Crystal, Space group, System, Theory, Result, expt.
hexagonal TaMoS4, "P-6m2, No. 187", -, rev-vdW-DF2, electronic DOS in a window of about ±0.2 eV centered on the Fermi energy 0.395 states/eV per atom, -
rhombohedral NbSc2BaO6, "R32, No. 155", -, PBE, electronic DOS in a window of about ±0.2 eV centered on the Fermi energy 0.499 states/eV per atom, -
FeB-type TiSi, -, uniaxial [001] strain of +0.75%, PBE, electronic DOS in a window of about ±0.2 eV centered on the Fermi energy 0.320 states/eV per atom; E_strain 0.658 meV atom⁻¹; axial stress under uniaxial loading (tensile positive) 2.002 GPa, -
MgY2Ge2, P4/mbm, -3% biaxial strain in the (100) plane, PBEsol, electronic DOS in a window of about ±0.2 eV centered on the Fermi energy 0.302 states/eV per atom; E_strain 20.63 meV atom⁻¹; avg. in-plane stress (+ = tension) -5.189 GPa, -
TiN, -, -, PBE+rVV10L, electronic DOS in a window of about ±0.2 eV centered on the Fermi energy 0.423 states/eV per atom; average Fermi velocity 7.036 10⁵ m/s; Hill-averaged shear modulus GH 190.3 GPa; polycrystalline Young's modulus (Hill) 467.4 GPa; elastic stiffness coefficient c11 603.4 GPa; elastic stiffness coefficient c12 128.7 GPa, "shear modulus 173 GPa (Brillouin scattering), Young's modulus 340 GPa, C11 625 GPa (cubic), C12 165 GPa (cubic)"
Ru7Rh, Amm2, +3.6% shear strain between [001] and [100], rSCAN, electronic DOS in a window of about ±0.2 eV centered on the Fermi energy 0.829 states/eV per atom, -
FeCo2CSn, P4/mmm, +3.38% shear strain between [001] and [110], revTPSS, electronic DOS in a window of about ±0.2 eV centered on the Fermi energy 0.477 states/eV per atom; spin polarisation of the electronic states near the Fermi level 11.39 %; highest spin moment of any atom 1.499 μ_B, -
NaTl-type CdLi, -, -, PBE, electronic DOS in a window of about ±0.2 eV centered on the Fermi energy 0.338 states/eV per atom; average Fermi velocity 10.15 10⁵ m/s, -
Mo, -, -, PW91, electronic DOS in a window of about ±0.2 eV centered on the Fermi energy 0.632 states/eV per atom; average Fermi velocity 7.863 10⁵ m/s, -
FePdCo2, I4/mmm, -2.4% biaxial strain in the (001) plane, WC, electronic DOS in a window of about ±0.2 eV centered on the Fermi energy 1.000 states/eV per atom; average Fermi velocity 3.050 10⁵ m/s; spin polarisation of the electronic states near the Fermi level -69.95 %; highest spin moment of any atom 2.786 μ_B, -
tetragonal ZrNbBa2O6, "P4/mmm, No. 123", -, SCAN, electronic DOS in a window of about ±0.2 eV centered on the Fermi energy 0.228 states/eV per atom, -
monoclinic Ni2Ti2TaSi3, "Pm, No. 6", -, PBEsol, electronic DOS in a window of about ±0.2 eV centered on the Fermi energy 0.847 states/eV per atom, -
orthorhombic CoFe3B2, "Fmm2, No. 42", uniaxial [010] strain of +2.4%, PBE+rVV10L, electronic DOS in a window of about ±0.2 eV centered on the Fermi energy 0.771 states/eV per atom; spin polarisation of the electronic states near the Fermi level -21.23 %; highest spin moment of any atom 2.054 μ_B, -
double perovskite MoCoBa2O6, -, -, LAK, electronic DOS in a window of about ±0.2 eV centered on the Fermi energy 0.487 states/eV per atom; spin polarisation of the electronic states near the Fermi level -100 %; highest spin moment of any atom 2.750 μ_B, "ordered moment 2 μB (for Co, 4 K, neutron diffraction)"
orthorhombic NbHf2Sc, "Pmm2, No. 25", under biaxial strain of +0.75% in the (001) plane, PBE, electronic DOS in a window of about ±0.2 eV centered on the Fermi energy 0.943 states/eV per atom; average Fermi velocity 2.872 10⁵ m/s; E_strain 1.113 meV atom⁻¹; avg. in-plane stress (+ = tension) 1.302 GPa, -
orthorhombic Pt2GeSi, "Pmc21, No. 26", under biaxial strain of -1.5% in the (001) plane, PW91, electronic DOS in a window of about ±0.2 eV centered on the Fermi energy 0.239 states/eV per atom, -
trigonal LiSb2GaSe5, "P3m1, No. 156", -, r2SCAN+rVV10, electronic DOS in a window of about ±0.2 eV centered on the Fermi energy 0.212 states/eV per atom, -
hexagonal Bi3AlSc2, "P-6m2, No. 187", in the unit cell of Sc2AlSb3, PBEsol, electronic DOS in a window of about ±0.2 eV centered on the Fermi energy 0.316 states/eV per atom, -
PtTe, R-3m, -, PBE+D3(BJ), electronic DOS in a window of about ±0.2 eV centered on the Fermi energy 0.477 states/eV per atom; average Fermi velocity 8.262 10⁵ m/s, -
hexagonal NbInS4, "P-6m2, No. 187", under biaxial strain of +2.4% in the (0001) plane, MS2, electronic DOS in a window of about ±0.2 eV centered on the Fermi energy 1.141 states/eV per atom, -
tetragonal RhLaSi3, "I4mm, No. 107", -, rev-vdW-DF2, electronic DOS in a window of about ±0.2 eV centered on the Fermi energy 0.344 states/eV per atom, -
monoclinic WSnSe4, "P2/m, No. 10", P = 2 GPa, rev-vdW-DF2, electronic DOS in a window of about ±0.2 eV centered on the Fermi energy 0.394 states/eV per atom, -
tetragonal Ni3Co3FePt, "P4mm, No. 99", -, PBEsol, electronic DOS in a window of about ±0.2 eV centered on the Fermi energy 1.160 states/eV per atom; spin polarisation of the electronic states near the Fermi level -66.04 %; highest spin moment of any atom 2.727 μ_B, -
In, Im-3m, -, vdW-DF-cx, electronic DOS in a window of about ±0.2 eV centered on the Fermi energy 0.475 states/eV per atom; elastic stiffness coefficient c11 40.77 GPa; elastic stiffness coefficient c12 40.92 GPa; elastic stiffness coefficient c44 11.03 GPa, -